Crystal & Space group & System & Method & Remark & Result & expt. \\
\hline
germanium(IV) oxide (GeO$_{2}$) & P6$_{3}$/mmc, no. 194 & - & DFT (PBE) & - & volume 21.3 Å³/atom & GeO2 (P42/mnm): volume 9.20 Å³/atom (diffraction) \\
Fe3GaC & Pm-3m & spins ferromagnetic & DFT-LDA & - & magnetic moment 0.60 μB/atom & - \\
HfZrTi2Si4 & Pm & -1.5% uniaxial strain along [010] & PET-OMAD-S (machine-learned potential) & - & volume 15.8 Å³/atom & - \\
elemental gallium (Ga) & Cmce, no. 64 & +2% uniaxial strain along [010] & DFT (PBEsol) & doubtful & lattice constant b 7.785 Å & Ga (Cmce): a = 4.511, b = 7.645, c = 4.517 Å (diffraction, on the paper's own axes) \\
RbO4I & F-43m & - & DFT (PBE) & - & volume 26.0 Å³/atom & RbO4I (I41/a): volume 19.04 Å³/atom (diffraction) \\
HfZr$_{3}$O$_{8}$ & Pmm2, no. 25 & +2% biaxial strain in the (010) plane & DFT (PBE) & without LO-TO splitting & highest zone-center phonon 683 cm-1 & - \\
Pb$_{2}$AlTaO$_{6}$ & P4/mmm, no. 123 & +1% biaxial strain in the (001) plane, other dimensions held & r2SCAN meta-GGA & doubtful & electron effective mass 0.45 m_e & - \\
theta-Ni2Si & P63/mmc & at 10 GPa & r2SCAN meta-GGA & - & volume 10.2 Å³/atom & Ni2Si (P63/mmc) at ambient pressure: volume 10.51 Å³/atom (diffraction) \\
purple plague (gold dialuminide) & - & at 4 GPa & PET-OMat-S (machine-learned potential) & - & volume 17.9 Å³/atom & AuAl2 (Fm-3m) at ambient pressure: volume 18.00 Å³/atom (diffraction) \\
MgIn$_{2}$S$_{2}$Se$_{2}$ & C2, no. 5 & - & PET-OMat-S (machine-learned potential) & - & formation energy -0.78 eV/atom & - \\
Ca$_{2}$ZrTiO$_{6}$ & P4/mmm, no. 123 & on the lattice of Sr2ZrTiO6 & DFT (PBE) & - & elastic constant C33 277.8 GPa; elastic constant C44 73.00 GPa & - \\
simple cubic elemental bismuth & Pm$\bar{3}$m, no. 221 & - & LDA+SOC & - & density of states within about 0.2 eV of the Fermi level 0.602 states/eV per atom; mean Fermi velocity 12.11 10⁵ m/s & - \\
Zn2STe & P3m1 & - & HSE06 hybrid DFT & - & calculated band gap 1.25 eV & ZnS0.5Te0.5 (alloy): band gap 2.36 eV \\
In7N4P3 & R3m & - & PET-MAD-S 1.6 (machine-learned potential) & - & volume 19.5 Å³/atom & - \\
Ta2O5 & Cmmm & at 7.5 GPa & DFT (PBE) & - & lowest optical phonon at the zone centre (negative if imaginary) -33.16 cm⁻¹ & - \\
ThZn$_{2}$ & P6/mmm, no. 191 & - & DFT (PBEsol) & - & lowest optical phonon at the zone centre (negative if imaginary) 111.1 cm⁻¹ & - \\
InGa$_{2}$Sb$_{3}$As$_{2}$P$_{4}$ & P1, no. 1 & - & PET-MAD-S 1.6 (machine-learned potential) & - & formation energy 0.00 eV/atom & - \\
Sn$_{2}$TiSiO$_{8}$ & I$\bar{4}$m2, no. 119 & - & DFT (PBEsol) & doubtful & hole mass (harmonic mean over directions) 4.469 m_e & - \\
HfTiSi$_{2}$ & P2$_{1}$/m, no. 11 & -2.4% uniaxial strain along [100], other dimensions held & optB88-vdW & - & density of states within about 0.2 eV of the Fermi level 0.270 states/eV per atom & - \\
Ti$_{2}$SeS & Imm2, no. 44 & - & r2SCAN+SOC & doubtful & density of states within about 0.2 eV of the Fermi level 0.174 states/eV per atom & - \\
WSiC$_{2}$ & P$\bar{4}$m2, no. 115 & - & DFT (PBE) & - & volume 11.9 Å³/atom & - \\
Ta3NbSe10 & Pmm2 & - & DFT (PBE) & - & volume 26.6 Å³/atom & - \\
cubic TiS2 & Fd-3m & at 8 GPa & DFT-LDA & - & calculated band gap 0.00 eV & TiS2 (CdI2 type, P-3m1) at ambient pressure: band gap 0.3 eV (single crystal) \\
SnSi$_{3}$C$_{4}$ & P$\bar{4}$3m, no. 215 & +1% biaxial strain in the (111) plane & DFT (PBEsol) & - & static dielectric constant 11.7 & - \\